Computed values

DFT-r2SCAN predicts that tetragonal RuCo2NiAl4 (space group P4/mmm, tetragonal) (remark: doubtful) has a volume of 12.0 Å³/atom.
PET-OMat-S (machine-learned potential) gives hexagonal Hf3Zr3CoIn2 (space group P-62m, hexagonal) a volume of 21.2 Å³/atom.
DFT-PBEsol predicts that trigonal Ti9Zn3CN2 (space group P-3m1, trigonal) has a volume of 13.6 Å³/atom.
DFT-PBEsol gives Y5PtSe4 (space group I4/mmm) a volume of 23.3 Å³/atom.
When HfO2 (P21/c) is measured, the volume is 11.53 Å³/atom (diffraction). DFT-r2SCAN predicts that orthorhombic HfO2 (hafnium(IV) oxide) (space group Pbcn, orthorhombic) has a volume of 12.3 Å³/atom.
DFT-r2SCAN gives trigonal Pb7GaSn (space group P312, trigonal) a volume of 29.6 Å³/atom.
DFT-PBEsol predicts that tetragonal TiHfCN (space group P4/mmm, tetragonal) has a volume of 10.7 Å³/atom.
r²SCAN+rVV10 gives delta-Pd2Al3 a volume of 15.8 Å³/atom.
EAM (force field) predicts that monoclinic Pt2Pd2Ni5 (space group C2/m, monoclinic) has a volume of 12.5 Å³/atom.
DFT-PBEsol predicts that In3GaAsSb3 (space group Cm) has a volume of 31.5 Å³/atom.
PET-OMAD-S+D3(BJ) (machine-learned potential) gives monoclinic NaCa2NTe (space group C2/m, monoclinic) a volume of 20.6 Å³/atom.
DFT-PBEsol gives orthorhombic TiCu3AgAl (space group Amm2, orthorhombic) a volume of 13.6 Å³/atom.
DFT-PBEsol predicts that tetragonal LaPd7As2 (space group I4/mmm, tetragonal) has a volume of 17.1 Å³/atom.
SevenNet-l3i5 (machine-learned potential) predicts that monoclinic NaAgPbSe2 (space group P2/c, monoclinic) has a volume of 28.8 Å³/atom.
DFT-r2SCAN predicts that Mg4Zr4PdAu3In4 (space group P-43m) has a volume of 20.0 Å³/atom.
DFT-r2SCAN predicts that TiCuSb (space group I4/mmm) has a volume of 17.2 Å³/atom.